DFT results

## trigonal VCo2 (space group P-3m1, #164)
PBEsol results
net magnetization: 0.4 μ_B/atom

## hexagonal TaFe2 (space group P6_3/mmc, #194)
PBE results
DOS within ~0.4 eV of E_F: 1.289 states/eV per atom
spin polarization P close to the Fermi level: -10.22 %
maximum local spin moment: 1.363 μ_B

## orthorhombic Pt2TaSi (space group Pmc2_1, #26), +1.5% uniaxial strain along [001]
PBE results
DOS within ~0.2 eV of E_F: 0.507 states/eV per atom
E_strained − E_unstrained: 1.167 meV per atom
uniaxial tensile stress (negative in compression): 1.447 GPa

## moissanite-6H (carborundum)
PET-MAD-S 1.6 (machine-learned potential) results
E − E(P3m1): -1.74 meV per atom

## β-tritin tetranitride
PET-OMat-S (machine-learned potential) results
shear modulus (VRH average): 28.42 GPa
Young's modulus (Voigt–Reuss–Hill average): 78.48 GPa
stiffness matrix element C11: 146.9 GPa
stiffness matrix element C12: 100.4 GPa
stiffness matrix element C13: 64.48 GPa
stiffness matrix element C33: 240.4 GPa
observed: Sn3N4 (γ, spinel, Fd-3m): shear modulus = 64 GPa (nanoindentation)

## monoclinic LiFeS2O8 (space group C2/m, #12), +1.5% biaxial strain in the (100) plane
HSEsol results
maximum local spin moment: 4.278 μ_B
observed: unstrained LiFeS2O8 (P21/c): ordered moment = 4.33 μB (for Fe, 1.85 K, neutron powder diffraction)

## tetragonal Cs2Sn2Cl3Br3 (space group P4mm, #99), -0.8% biaxial strain in the (110) plane
PBEsol results
lattice constant a: 5.652 Å
c-axis length: 11.27 Å
density: 3.916 g/cc
mean distance to the closest neighbouring atom: 2.995 Å
shortest Cl nearest-neighbour distance: 2.711 Å
longest center-to-vertex distance in the Cl coordination polyhedron: 2.827 Å

## ZnCdP2S6, 2D sheet, +1% biaxial strain in its plane
PBE results
ionisation energy: 6.3 eV

## moly disulfide (MoS2), 2D sheet, on the lattice of MoSe2
PET-OMAD-S (machine-learned potential) results
remark: without LO-TO splitting
highest Γ-point phonon frequency: 441 cm⁻¹

## tetragonal Ga3AlSb4 (space group P-4m2, #115)
PBEsol results
lowest optical phonon frequency at Γ (imaginary shown as negative): 50.44 cm⁻¹

## t-zirconium(IV) oxide, at 6 GPa
r2SCAN results
ε_s: 39
observed: ZrO2 (tetragonal, P42/nmc) at ambient pressure: static permittivity = 26 (ceramic, 298 K, at 100 kHz)

## trigonal NbW2 (space group P-3m1, #164)
revPBE results
formation enthalpy: 0.4 eV/atom

## melonite (nickel ditelluride), +0.75% biaxial strain in the (10-10) plane
LDA results
remark: without LO-TO splitting
highest Γ-point phonon frequency: 226 cm⁻¹

## rhombohedral Al2CS (space group R3m, #160)
PBEsol results
electron effective mass m*: 0.32 m_0

## WMoO6 (space group P4mm), -1.5% biaxial strain in the (001) plane
PBEsol0 results
calculated smallest direct gap: 1.877 eV

## hexagonal La3AgSiS7 (space group P6_3, #173)
PBE+D3(BJ) results
electron effective mass m*: 1.01 m_0

## tetragonal In2PAs (space group P-4m2, #115)
PBEsol results
density: 5.202 g/cc
mean distance to the closest neighbouring atom: 2.577 Å
lattice constant a: 4.232 Å
c-axis length: 5.980 Å
average distance from the In site to its 4 nearest neighbors: 2.591 Å

## monoclinic WSeTe (space group Pm, #6)
PBE+D3(BJ) results
average distance from the W site to its 8 nearest neighbors: 2.707 Å

## trigonal GaCI (space group P-3m1, #164)
LDA results
formation enthalpy: 0.2 eV/atom

## orthorhombic LaPdGa2 (space group Cmmm, #65)
r2SCAN results
remark: doubtful: it includes the strain energy of another functional's geometry
formation enthalpy: -0.8 eV/atom

## trigonal PbSiC2 (space group P3m1, #156)
revPBE results
harmonic mean of the directional hole effective masses: 0.319 m_0

## tetragonal Ag2CoSnS4 (space group I-42m, #121)
MS2 results
calculated energy gap: 0.2 eV

## trigonal AgSbSeTe (space group P3m1, #156), +2% biaxial strain in the (0001) plane
PBE results
cell volume per atom: 27 Å³/atom

## Al3As2Sb (space group I-4m2), +0.75% uniaxial strain along [001]
PBE results
electron effective mass m*: 0.11 m_0